First-principles data

## PtTa4C4Sn [P3m1]
r²SCAN results
mean atomic volume: 15.8 Å^3/atom

## SiGeN₂O [P2₁, No. 4], +2% biaxial strain parallel to (100)
GLLB-SC results
average electron effective mass: 0.43 mₑ

## marcasite-type ruthenium diarsenide, P = 8 GPa
r²SCAN results
remark: without LO-TO splitting
highest-frequency Γ mode without LO–TO splitting: 321 cm-1

## cubic BaPbO3 [Pm-3m]
r2SCAN+rVV10 results
theoretical E_gap: 0.00 eV

## BaCd₂PAs [P4mm, No. 99]
GGA-PBEsol results
mean atomic volume: 28.9 Å^3/atom

## GeZrSi₂O₈ [I-4, No. 82]
GGA-PBEsol results
remark: doubtful: it includes the strain energy of another functional's geometry
ΔHf: -2.50 eV/atom

## zinc blende carborundum
SCAN results
remark: doubtful: it includes the strain energy of another functional's geometry
ΔHf: -0.34 eV/atom
experimental value: formation enthalpy = -65.3 kJ/mol (β, cubic, 298 K)

## Sc₆Cr₂CN [Fm-3m, No. 225]
r²SCAN results
electronic DOS in a window of about ±0.2 eV centered on the Fermi energy: 0.432 states/eV per atom
DOS spin polarization near EF: 27.27 %
largest on-site spin moment: 4.210 μ_B

## In₂GaP₂As [Imm2, No. 44]
PBE0@PBE results
theoretical E_gap: 1.90 eV

## Ta2Nb2VMoN6 [P-6], +1% uniaxial strain along [0001]
PET-OMAD-S (machine-learned potential) results
mean atomic volume: 10.8 Å^3/atom

## wurtzite MgSe [P63mc]
DFT-LDA results
mean atomic volume: 25.9 Å^3/atom

## Sc₂CaHfO₆ [R-3, No. 148], P = 3 GPa
GGA-PBEsol results
remark: doubtful
hole effective mass (harmonic mean over directions): 3.243 mₑ

## IrPt [R-3m, No. 166]
MACE-MPA-0 (machine-learned potential) results
mean atomic volume: 14.9 Å^3/atom

## ZrTiH₄ [C2/m, No. 12], -2% biaxial strain parallel to (001)
GGA-PBE results
density of states at the Fermi energy: 0.351 states/eV per atom
strain energy per atom: 2.495 meV per atom
average of the two in-plane principal stresses (tension taken as positive): -1.961 GPa

## wurtzite indium mononitride [P6₃mc, No. 186], +3% biaxial strain parallel to (0001)
HSE results
remark: doubtful: the step to a band edge, which was taken from another method's bands, may not hold here
theoretical E_gap: 0.33 eV
experimental value: unstrained InN (P63mc): band gap = 0.7 eV (approximate)

## NbMnPb2Si2 [C2/m]
SCAN results
electronic DOS in a window of about ±0.2 eV centered on the Fermi energy: 0.494 states/eV per atom
DOS spin polarization near EF: -22.49 %
largest on-site spin moment: 3.940 μ_B

## TiCoSi [P-62m, No. 189], -1.5% uniaxial strain parallel to [0001]
GGA-PBEsol results
mean atomic volume: 12.6 Å^3/atom

## Ba2LaTaO6 [R-3]
GGA-PBEsol results
mean atomic volume: 16.0 Å^3/atom

## HfTiS₄ [P3m1, No. 156]
HSE results
theoretical direct band gap: 1.303 eV

## Ta₃NbC₄ [C2/m, No. 12], +0.8% uniaxial strain parallel to [010]
PET-OMat-S (machine-learned potential) results
mean atomic volume: 11.3 Å^3/atom

## CdZnO2 [Pmc21], +1% uniaxial strain along [001]
GGA-PBE results
mean atomic volume: 14.5 Å^3/atom

## AgTlZn2H6 [P4/mmm], at 5 GPa
r²SCAN results
electronic DOS in a window of about ±0.2 eV centered on the Fermi energy: 0.074 states/eV per atom

## SiSn [Cm, No. 8], (001) in-plane biaxial strain of +2%, no out-of-plane cell relaxation
GGA-PBEsol results
strain energy per atom: 9.029 meV per atom
average of the two in-plane principal stresses (tension taken as positive): 2.607 GPa

## Au2Se3 [Fdd2]
GGA-PBEsol results
ΔHf: 0.01 eV/atom

## Na₂HgSn [F-43m, No. 216]
GGA-PBEsol results
softest optical mode frequency at q = 0 (negative if unstable): 75.97 cm-1

## GeSiC₂ [Amm2, No. 38]
PET-OMat-S (machine-learned potential) results
remark: doubtful: it includes the strain energy of another functional's geometry
E − E(P-6m2 order, 0% unlike pairs): -18.75 meV per atom

## L10 NiPt
vdW-DF results
net spin moment: 0.53 μB/atom
experimental value: Ni0.5Pt0.5 (alloy, Fm-3m): saturation moment per atom = 0.22 μB (average moment per atom)

## CuInGeSe4 [I-4], +1% biaxial strain in the (001) plane
r²SCAN results
mean atomic volume: 25.9 Å^3/atom

## NaLi₂Bi₃S₆ [C2/m, No. 12]
GGA-PBE results
remark: without LO-TO splitting
highest-frequency Γ mode without LO–TO splitting: 252 cm-1

## diamond-cubic germanium
GGA-PBE results
Voigt–Reuss–Hill shear modulus: 43.67 GPa
polycrystalline Young's modulus (Hill): 105.0 GPa
elastic stiffness c11: 103.0 GPa
elastic stiffness c12: 36.70 GPa
elastic stiffness c44: 52.50 GPa
ν_VRH: 0.202
experimental value: shear modulus = 54.8 GPa, Young's modulus = 141 GPa (orientation average), C11 = 129 GPa (cubic, single crystal, 298 K), C12 = 48 GPa (diamond), C44 = 66.7 GPa (300 K), Poisson's ratio = 0.26 (diamond, 300 K)

## elemental manganese [Fm-3m, No. 225]
PET-OMAD-S (machine-learned potential) results
mean atomic volume: 10.4 Å^3/atom
experimental value: Mn (I-43m): volume = 12.21 Å³/atom (298 K, diffraction)

## ReO3-type tungstia
GW (G₀W₀@PBE) results
theoretical E_gap: 0.85 eV
experimental value: WO3 (phase not stated): band gap = 2.8 eV (orthorhombic)